Benchmark for C16H12CoN8 (P-1)

Volume: calculated: r2SCAN+rVV10 10.46 Å³/atom | lab: 11.13 Å³/atom (293 K, diffraction)